Simulation summary

Compound, Space group, Case, Theory, Remark, Result, experimental value
GaAl2Sb3, P3m1, "P3m1-type order, 17% pairs of dissimilar atoms", r2SCAN+D4, -, energy relative to the P63mc order -1.009 meV/atom, -
ZrSiC2, P63mc, -, LDA, -, hole mass (harmonic mean over directions) 0.708 m_e, -
Hf2VS2Se4, P-3m1, "ε_[0001] = +0.8%, uniaxial", r2SCAN+D3(BJ), -, volume 22.8 Å³ per atom, -
Zn2AlPN4, I-4, -, r2SCAN, -, calculated band gap 3.49 eV, -
BaPtTeS6, P312, -, MS0, -, volume 26.6 Å³ per atom, -
rock-salt NiO, -, +1.6% equibiaxial strain in (001), PBEsol, not the ground state; doubtful, volume 8.8 Å³ per atom, unstrained NiO (Fm-3m): volume = 9.12 Å³/atom (diffraction)
C9H6FNO3Se, P-1, -, HSE12s, -, electron effective mass 3.05 electron masses, -
Au8Mg3, C2/m, -, r2SCAN, -, elastic Debye temperature 199.7 K, -
CsAgCdSe2, I-4m2, -, r2SCAN, -, formation energy -0.84 eV per atom, -
Ta2SnO6, C2/m, "-2.4% (001) biaxial strain, out-of-plane dimension fixed", r2SCAN+rVV10, -, calculated smallest direct gap 2.632 eV, -
SnPb2STe2, Imm2, -, HSE06, -, lattice constant a 4.420 Å; lattice constant b 6.307 Å; lattice constant c 13.45 Å; density 7.266 g/cm³; mean distance to the nearest neighbour 3.033 Å, -
Ba4ZnAg2Al, C2, -, optPBE-vdW, doubtful: it includes the strain energy of another functional's geometry, formation energy -0.27 eV per atom, -
Ga2AlB2P5, R3m, "R3m-type order, 14% pairs of dissimilar atoms", PBEsol, -, volume 16.6 Å³ per atom, -
scheelite SrWO4, I41/a, +4.5% shear strain between [001] and [100], rMGGAC, -, calculated smallest direct gap 5.038 eV, -
Cu2MnSiSe4, I-42m, -, HSE06, -, largest spin moment on one atom 4.439 μB, -
C18H8N4Te2, C2/m, at 1 GPa, r2SCAN, -, density of states within about 0.4 eV of the Fermi level 0.124 states/eV per atom, -